First-principles data

Q: What does LDA give for rock-salt ZrC (Fm-3m) (remark: doubtful)?
A: The bulk modulus is 247 GPa.
Measurements on ZrC (Fm-3m) find a bulk modulus of 220 GPa (single crystal, 298 K).

Task: estimate the PET-MAD-S 1.6 (machine-learned potential) result for Li$_{8}$O$_{6}$Sn (P6$_{3}$cm, #185).
Answer: mean atomic volume 9.9 A^3/atom
Experimentally, Li8O6Sn (R-3) has a volume of 8.77 Å³/atom (diffraction).

Q: What does PET-OMat-S (machine-learned potential) give for CRe$_{2}$SiY (Cmcm, #63) (biaxial ε$_{∥}$ = -2%, (001) plane)?
A: The mean atomic volume is 15.4 A^3/atom.

Q: What does PBEsol+D3 give for GaIn$_{2}$P$_{3}$ (I-4m2, #119) (biaxial ε$_{∥}$ = -3%, (001) plane)?
A: The mean atomic volume is 22.6 A^3/atom.

Q: What does PET-MAD-S 1.6 (machine-learned potential) give for a sheet of Al$_{2}$Ge$_{2}$S$_{5}$?
A: The ΔE$_{f}$ is -0.72 eV per atom.

Q: What does LDA give for C$_{2}$HfSi (P6$_{3}$mc, #186) (remark: without LO-TO splitting)?
A: The highest optical phonon frequency at Γ is 827 1/cm.

Task: estimate the PBEsol result for NbO$_{6}$SnSr$_{2}$ (P4/mmm, #123).
Answer: ΔE$_{f}$ -2.61 eV per atom

Q: What does rigid-ion Morse (force field) give for layered alpha-AlLiO$_{2}$ (biaxial ε$_{∥}$ = +1.5%, (0001) plane)?
A: The elastic strain energy is 5.619 meV per atom and the average in-plane stress (σ$_{xx}$ + σ$_{yy}$)/2 (tensile > 0) is 7.363 GPa.

Q: What does r²SCAN give for Ag$_{9}$AuIn$_{2}$ (Cmmm, #65) (under 6 GPa pressure)?
A: The lattice parameter a is 5.735 angstrom, the lattice constant b is 17.37 angstrom, the cell parameter along the c axis is 4.127 angstrom, the mass per unit volume is 11.29 g/cm3 and the mean nearest-neighbour (NN) spacing is 2.860 angstrom.

Task: estimate the LDA result for PtSSe (P3m1, #156).
Answer: mean atomic volume 18.1 A^3/atom

Task: estimate the LDA result for C$_{3}$Ge$_{2}$Si$_{4}$Sn (R3m, #160).
Answer: density of states within about 0.2 eV of the Fermi energy 0.128 states/eV per atom

Task: estimate the LAK result for Sr2HfRuO6 (C2/m) (remark: doubtful: it includes the strain energy of another functional's geometry).
Answer: ΔE$_{f}$ -2.96 eV per atom

Task: estimate the GFN1-xTB (tight binding) result for MoS$_{2}$Se$_{2}$W (P3m1, #156).
Answer: mean atomic volume 18.1 A^3/atom

Q: What does LDA give for alpha-Cr?
A: The elastic constant C$_{44}$ is 97.84 GPa, the ν$_{VRH}$ is 0.308, the polycrystalline longitudinal elastic wave velocity v$_{l}$ is 7.787 km/s, the polycrystalline transverse sound velocity is 4.098 km/s and the elastic-constant Debye temperature T$_{D}$ is 617.4 K.
As measured, it has a C44 of 101 GPa (single crystal), a Poisson's ratio of 0.212 (300 K), a longitudinal speed of sound of 6.61 km/s, a transverse speed of sound of 4.03 km/s (polycrystal, 293 K) and a Debye temperature of 630 K (calorimetric, low-temperature limit).

Task: estimate the PBE+D3(BJ) result for GeSSe (P1, #1) (remark: doubtful: it includes the strain energy of another functional's geometry).
Answer: ΔE$_{f}$ -0.31 eV per atom

Task: estimate the r²SCAN result for FeTe$_{2}$Zr$_{6}$ (P-62m, #189) (+1.5% [0001]/[11-20] shear strain).
Answer: mean nearest-neighbour (NN) spacing 2.793 angstrom, shortest Zr nearest-neighbour distance 2.571 angstrom and longest center-to-vertex distance in the Zr coordination polyhedron 3.605 angstrom

Task: estimate the PBEsol result for Mn$_{2}$O$_{3}$ (Ia-3, #206).
Answer: net spin moment 1.60 μB per atom

Q: What does MS2 give for C$_{3}$TaWZr (P3m1, #156) (remark: doubtful: it includes the strain energy of another functional's geometry)?
A: The ΔE$_{f}$ is -0.45 eV per atom.

Q: What does GW (G0W0 from PBE) give for GaS (P-6m2, #187)?
A: The calculated E$_{gap}$ is 2.49 eV.
As measured, GaS (P63/mmc) has a band gap of 2.53 eV.

Task: estimate the PET-OMAD-S (machine-learned potential) result for GaInN$_{3}$Y (Cm, #8) (remark: without LO-TO splitting).
Answer: highest optical phonon frequency at Γ 618 1/cm

Q: What does r²SCAN give for GeHfO$_{4}$ (R-3m, #166)?
A: The directional harmonic mean hole mass ⟨1/m$_{h}$*⟩⁻¹ is 0.959 m_0.

Q: What does r²SCAN give for Au$_{2}$Cu$_{2}$In (P3m1, #156)?
A: The calculated E$_{gap}$ is 0.00 eV.

Q: What does r²SCAN give for Cd2SSe (P-6m2) (-1.2% biaxial strain in the (0001) plane)?
A: The calculated E$_{gap}$ is 0.70 eV.

Task: estimate the PBE result for hexagonal B$_{2}$Ta.
Answer: density of states within about 0.2 eV of the Fermi energy 0.325 states/eV per atom and average v$_{F}$ 8.842 10⁵ m/s

Task: estimate the LDA result for IrPt (R-3m, #166).
Answer: density of states within about 0.2 eV of the Fermi energy 1.352 states/eV per atom and average v$_{F}$ 4.817 10⁵ m/s

Task: estimate the PBE result for fcc Cu.
Answer: elastic constant C$_{44}$ 78.28 GPa
In the lab, Cu (Fm-3m) shows a C44 of 75 GPa (cubic, single crystal, 298 K).

Task: estimate the LDA result for Ba$_{2}$O$_{6}$TiZr (I4mm, #107) (at the lattice parameters of Pb$_{2}$ZrTiO$_{6}$).
Answer: wavenumber of the lowest-lying optical phonon at the Brillouin zone centre (negative if imaginary) 67.67 1/cm, orientationally averaged electronic relative permittivity ε$_{r}$,∞ 5.661, mean long-wavelength refractive index 2.379 and n$_{e}$ − n$_{o}$ -0.023

Task: estimate the r2SCAN+SOC result for Ta2W3Ge2Si8 (Fmm2) (+3% biaxial strain in the (001) plane).
Answer: density of states within about 0.4 eV of the Fermi energy 0.241 states/eV per atom

Q: What does PBEsol give for ordered Ge$_{0.25}$Si$_{0.75}$ (P3m1, #156)?
A: The mean atomic volume is 21.0 A^3/atom.

Q: What does PBEsol give for CaO$_{9}$Sn$_{3}$Sr$_{2}$ (P4/mmm, #123) (under 4.5 GPa pressure)?
A: The calculated E$_{gap}$ is 1.77 eV.

Q: What does PBEsol give for AgCuIn (Imm2, #44) (remark: doubtful)?
A: The lattice constant b is 3.296 angstrom and the cell parameter along the c axis is 9.221 angstrom.

Task: estimate the r²SCAN result for GdNiRuSi$_{2}$ (I-4m2, #119) (+2.25% strain along [001], no Poisson relaxation).
Answer: density of states within about 0.2 eV of the Fermi energy 0.433 states/eV per atom, DOS spin polarization near E$_{F}$ 4.06 % and largest single-site spin moment (m$_{max}$) 6.839 μ_B